Computed values

Calculations on GdPd in Cmcm with hybrid DFT (HSE06) yield a volume of 23.1 Å³/atom. In experiments on it, the volume is 22.41 Å³/atom (diffraction).
Calculations on orthorhombic Al2W3O12 with BLYP yield an elastic constant C33 of 138 GPa, an elastic constant C44 of 47.1 GPa and an elastic constant C66 of 37.1 GPa.
Calculations on hexagonal Sc3In with vdW-DF-cx yield an energy of formation of -0.33 eV/atom.
With r2SCAN's gap plus its shift to 300 K, by r2SCAN's harmonic phonons, and in part a learned potential's expansion of a structure that it relaxed and DFT didn't, we obtain for rock-salt CsF (at the r2SCAN geometry) a calculated band gap of 5.27 eV. As measured, CsF (Fm-3m) has a band gap of 9.9 eV (rocksalt).